Calculated properties

1. 2H-molybdenum ditelluride, uniaxially strained by +2% along [11-20]: r2SCAN+rVV10 cell volume per atom 26.1 Å³ per atom [lab value: unstrained MoTe2 (P63/mmc): volume = 24.96 Å³/atom (diffraction)]
2. BaSr2Ge3O9 (space group P4/mmm, #123), +3% (110) biaxial strain: PET-OMAD-S (machine-learned potential) energy relative to the unstrained structure 23.47 meV/atom, average in-plane stress (σxx + σyy)/2 (tensile > 0) 10.34 GPa